First-principles data

PBEsol gives AgAu₅In (Cm) a D(E) averaged from about 0.4 eV below to about 0.4 eV above EF of 0.286 states/eV per atom, a highest Γ-point phonon frequency of the simulation cell of 141.2 cm⁻¹ and an energy of mixing ΔE_mix (reference states: Ag₆In and Au₆In, both in space group C2/m) of -26.75 meV atom⁻¹.
AM05 gives Zn₃Pt₆CoNi₂ (C2/m) a D(E) averaged from about 0.4 eV below to about 0.4 eV above EF of 0.866 states/eV per atom, a spin polarisation near the Fermi level of -32.30 % and a largest atomic spin magnetic moment of 1.797 Bohr magnetons.
r2SCAN+D3(BJ)-ATM predicts that Sc₂PdAg (Immm) has a D(E) averaged from about 0.4 eV below to about 0.4 eV above EF of 0.726 states/eV per atom.
HISS gives IrRuO₄ (P4̄2₁m) (superlattice with a 2 + 2 repeat) a D(E) averaged from about 0.4 eV below to about 0.4 eV above EF of 0.288 states/eV per atom.
r2SCAN+rVV10 gives Ta₃AlB₈ (P6/mmm) a D(E) averaged from about 0.4 eV below to about 0.4 eV above EF of 0.224 states/eV per atom.
optB88-vdW gives La₃SbBiAs (C2/c) (at p = 1 GPa) a D(E) averaged from about 0.4 eV below to about 0.4 eV above EF of 0.192 states/eV per atom.
HSE06 predicts that Nb6RuAlC4 (P-6m2) has a D(E) averaged from about 0.4 eV below to about 0.4 eV above EF of 0.363 states/eV per atom.
TM predicts that NbReMo₂Se₈ (Pmm2) (-1.5% biaxial strain parallel to (010)) has a D(E) averaged from about 0.4 eV below to about 0.4 eV above EF of 0.444 states/eV per atom.
HSE06 predicts that tetragonal manganese mononitride has a D(E) averaged from about 0.4 eV below to about 0.4 eV above EF of 0.205 states/eV per atom and a largest atomic spin magnetic moment of 3.738 Bohr magnetons. When MnN (θ, tetragonally distorted rocksalt, I4/mmm) is measured, the ordered moment is 3.3 μB (for Mn, 298 K, neutron powder diffraction).
BEEF-vdW gives TiCrN₂ (P4/mmm) a D(E) averaged from about 0.4 eV below to about 0.4 eV above EF of 0.374 states/eV per atom, a spin polarisation near the Fermi level of -7.12 %, a highest Γ-point phonon frequency of the simulation cell of 535.6 cm⁻¹ and a largest atomic spin magnetic moment of 2.468 Bohr magnetons.
TASK gives Mg2RhAl3 (P63/mmc) a D(E) averaged from about 0.4 eV below to about 0.4 eV above EF of 0.342 states/eV per atom.
HSE06 predicts that AgCuSb (F-43m) has a D(E) averaged from about 0.4 eV below to about 0.4 eV above EF of 0.329 states/eV per atom.
PBEsol gives Pt₂AgAu₅ (I4/mmm) a D(E) averaged from about 0.4 eV below to about 0.4 eV above EF of 0.445 states/eV per atom.
HISS predicts that LuScAl₄S₈ (C2/m) has a D(E) averaged from about 0.4 eV below to about 0.4 eV above EF of 0.229 states/eV per atom.
HISS gives La₄Ga₂Al₄SnGe (Imm2) a D(E) averaged from about 0.4 eV below to about 0.4 eV above EF of 0.334 states/eV per atom.
r²SCAN predicts that SnGeC (F222) has a D(E) averaged from about 0.4 eV below to about 0.4 eV above EF of 0.332 states/eV per atom and a highest Γ-point phonon frequency of the simulation cell of 656.7 cm⁻¹.
LDA gives ReCr₅ (P2/m) (remark: doubtful: the run may have ended in a false, metastable or unconverged electronic or spin state) a D(E) averaged from about 0.4 eV below to about 0.4 eV above EF of 1.117 states/eV per atom and a largest atomic spin magnetic moment of 0.001 Bohr magnetons.
r2SCAN+rVV10 gives Ga2AlNAs2 (Cm) a D(E) averaged from about 0.4 eV below to about 0.4 eV above EF of 0.027 states/eV per atom.
HSE06 predicts that Ti₃Ag (P6₃/mmc) has a D(E) averaged from about 0.4 eV below to about 0.4 eV above EF of 0.861 states/eV per atom and a highest Γ-point phonon frequency of the simulation cell of 275.4 cm⁻¹.
HSE06 gives Mg₄ZnCd₃Ga₄ (P4̄3m) a D(E) averaged from about 0.4 eV below to about 0.4 eV above EF of 0.316 states/eV per atom.
r2SCAN+rVV10 gives BaNbP₂O₈ (C2/m) (uniaxially strained by +1.5% along [100]) (remark: doubtful: a missing or small moment may come from starting with too little spin, or none) a D(E) averaged from about 0.4 eV below to about 0.4 eV above EF of 0.441 states/eV per atom.
r²SCAN predicts that PbGe₅ (P6₃mc) has a D(E) averaged from about 0.4 eV below to about 0.4 eV above EF of 0.155 states/eV per atom.
HSE06 gives PtInSn (F4̄3m) (remark: doubtful) a D(E) averaged from about 0.4 eV below to about 0.4 eV above EF of 0.262 states/eV per atom.
PBEsol+SOC gives YMn₂Si₂ (Fmmm) a D(E) averaged from about 0.4 eV below to about 0.4 eV above EF of 0.632 states/eV per atom, a largest atomic spin magnetic moment of 1.939 Bohr magnetons and a highest atom-resolved orbital moment mL in absolute value of 0.026 Bohr magnetons. In the lab, YMn2Si2 (I4/mmm) shows an ordered moment of 2.4 μB (for Mn, 80 K, neutron powder diffraction).